Simulation summary

compound  space group  system  experiment  theory  result
ZnSnO2  P4mm  at 2 GPa  -  LDA  calculated energy gap 1.13 eV
Ba3AsSb  Pm-3m, No. 221  -  -  PBE0@PBE  calculated minimum direct band gap 1.264 eV
Nb2Mo2S5Se3  -  sheet, +2% biaxial strain in its plane  -  PW91  electronic DOS in a window of about ±0.2 eV centered on the Fermi energy 0.517 states/eV per atom
AlAg  Cmmm, No. 65  at the lattice parameters of IrAg  -  PBEsol  mean nearest-neighbour (NN) spacing 2.703 Å; mean distance between the aluminum site and the 10 closest atoms 2.735 Å
BaNbAg2Sb4  P4mm, No. 99  -  -  LDA  volume per atom 24.2 Å³ per atom
NbMoCN  P3m1, No. 156  +1% strain applied along the [0001] axis  -  LAK  electronic DOS in a window of about ±0.2 eV centered on the Fermi energy 0.275 states/eV per atom; ⟨vF⟩ 3.692 10⁵ m/s
ZrSiO4  R-3m, No. 166  under an applied pressure of 2 GPa  ZrSiO4 (phase not stated) at ambient pressure: band gap 6.5 eV  HSE06@PBE  calculated energy gap 5.41 eV
NbPCl  P-6m2, No. 187  under an applied pressure of 6 GPa  -  r2SCAN  electronic DOS in a window of about ±0.4 eV centered on the Fermi energy 0.551 states/eV per atom
BiAsN2F2  C2/c, No. 15  -  -  PET-MAD-S 1.6+D3(BJ) (machine-learned potential)  bulk modulus K 43 GPa
Cu3Sn  P6_3/mmc, No. 194  -1.5% strain applied along the [1-100] axis  -  MACE-MPA-0 (machine-learned potential)  strain energy 0.881 meV per atom; axial stress under uniaxial loading (tensile positive) -1.324 GPa
InGaN2  Cm, No. 8  -  In0.5Ga0.5N (alloy, wurtzite, P63mc): band gap 1.75 eV (film, 295 K, optical absorption)  HSE06@PBE  calculated minimum direct band gap 1.663 eV
BaPbLaPO6  F-43m, No. 216  -  -  MS2  calculated energy gap 3.02 eV